Within r2SCAN shifted to the HSE06 gap, PbRuF6 in P-1 is found to have a computed onset–gap separation (E_onset − E_gap) of 0.12 eV, a direct-transition absorption onset at α = 10 × 10⁴ cm⁻¹ of 5.07 eV, a 589 nm absorption coefficient due to k-conserving transitions of 0.00 per μm and an ideal solar cell efficiency η (thickness L = 0.5 μm, direct absorption) of 9.0 %.

URe2 in Cmcm was studied in DFT (r2SCAN) (remark: metallic, and in good metals electrons carry most of the heat), where its B/G ratio equals 6.67, its longitudinal speed of sound equals 3.53 km/s, its shear sound velocity equals 1.25 km/s, its average sound speed v_avg equals 1.42 km/s, its T_Debye equals 161 K and its minimum lattice thermal conductivity κ_min equals 0.49 W m-1 K-1.

MgPd2Ga8 in C2/m was studied in DFT (r2SCAN), where its mean atomic volume equals 18 Å³ per atom.

Within DFT (r2SCAN), Rb2HgF4 in I4/mmm is found to have a non-SOC r2SCAN band gap of 2.41 eV.

Ni12Ga3Si in P4/mmm was studied in DFT (r2SCAN), where its first-neighbor distance r(Ni–Ni) equals 2.44 Å, its closest Ni–Si contact distance equals 2.44 Å and its closest Ni–Ga contact distance equals 2.49 Å.

Y6Au2Zn in Immm was studied in DFT (r2SCAN), where its spectral reflectance R(λ) at 450 nm equals 51 %, its spectral reflectance R(λ) at 550 nm equals 55 %, its spectral reflectance R(λ) at 633 nm equals 59 % and its spectral reflectance R(λ) at 650 nm equals 59 %.

Within DFT (r2SCAN), Zr3Cr2Mn7 in R-3m (remark: metallic, and in good metals electrons carry most of the heat) is found to have a B/G ratio of 1.13, a longitudinal speed of sound of 5.23 km/s, a shear sound velocity of 3.34 km/s, an average sound speed v_avg of 3.67 km/s, a T_Debye of 432 K and a minimum lattice thermal conductivity κ_min of 1.0 W m-1 K-1.

Within DFT (r2SCAN), Sr2Rh3ZnSn4 in P-4m2 is found to have a Fermi-level density of states of 0.63 per eV per atom.

ZnNb6Te8 in P-3 was studied in DFT (r2SCAN), where its unscreened free-carrier plasma energy ħω_p equals 1.73 eV, its lowest bare plasma energy over all polarisations equals 0.83 eV, its lowest plasmon excitation energy equals 18.70 eV, its solar absorptance at zero transmittance equals 55 %, its VLT (10 nm film) equals 28 % and its spectral width of the hyperbolic regime equals 0.07 eV.

Within r2SCAN+rVV10, BaIn2P2 in P63/mmc is found to have a magnitude of the In quadrupole coupling constant of 190 MHz, a highest-frequency In NQR line of 31.6 MHz, an electric field gradient (EFG) Vzz at phosphorus nuclei of -3.58 ×10²¹ V/m² and a η of the EFG at P of 0.00.

Within r2SCAN+U+rVV10, TlAgMn2Br6 in C2/c is found to have an average atomic basin volume of thallium from Bader analysis of 30.3 Å^3, an average atomic basin volume of silver from Bader analysis of 24.0 Å^3, an average atomic basin volume of manganese from Bader analysis of 15.3 Å^3 and an average atomic basin volume of bromine from Bader analysis of 38.3 Å^3.

Experimentally, ZnRh2O4 (Fd-3m) has a volume of 11.12 Å³/atom (diffraction). Within DFT (r2SCAN), zinc rhodium oxide spinel is found to have a mean atomic volume of 11 Å³ per atom.